Stillinger-Weber (force field) run on Cd₃Hg₂S₅ in No. 44, biaxial ε_∥ = -0.75%, (001) plane finished: atomic volume = 24.8 Å^3/atom
DFT-r2SCAN run on GeSe₂ in No. 122, biaxial ε_∥ = -0.5%, (110) plane finished: atomic volume = 28.1 Å^3/atom
DFT-r2SCAN run on Am₄AsP₃ in No. 221 finished: atomic volume = 24.7 Å^3/atom
HSE06+D3 run on C₁₈H₁₀Cl₂O₂S₂ in No. 14 finished: atomic volume = 11.5 Å^3/atom; vs experiment: volume 11.04 Å³/atom (130 K, diffraction)
DFT (LDA) run on Sr₂HfTiO₆ in No. 123, under 7.5 GPa finished: atomic volume = 12.1 Å^3/atom
SevenNet-l3i5+D3(BJ) (machine-learned potential) run on AlGaS2 in Cm finished: atomic volume = 21.5 Å^3/atom
DFT (LDA) run on ScPt₂Zn in No. 123 finished: atomic volume = 15.1 Å^3/atom
DFT-PBEsol run on Sc5Co4Pd in P4/mmm finished: atomic volume = 15.1 Å^3/atom
DFT-PBEsol run on Ge₂TeS₃ in No. 5, uniaxial [010] strain of -0.5% finished: atomic volume = 26.2 Å^3/atom
DFT-PBEsol run on Fe4CoCu3B4 in Amm2 finished: atomic volume = 8.9 Å^3/atom
MACE-MPA-0 (machine-learned potential) run on Ba₅Hf₄Te₁₃ in No. 139 finished: atomic volume = 36.4 Å^3/atom
DFT-PBEsol run on Sc₃CoIn in No. 194, uniaxial [11̄00] strain of -2.4% finished: atomic volume = 20.1 Å^3/atom